{"formula": "cubic YSn3", "xc": "PBE", "heat of formation [eV per atom]": -0.43, "observed": "formation enthalpy = -0.5421 eV/atom (calorimetry)"}
{"formula": "Al2TaRu3", "sg": "No. 123", "xc": "PET-OMat-S (machine-learned potential)", "heat of formation [eV per atom]": -0.66}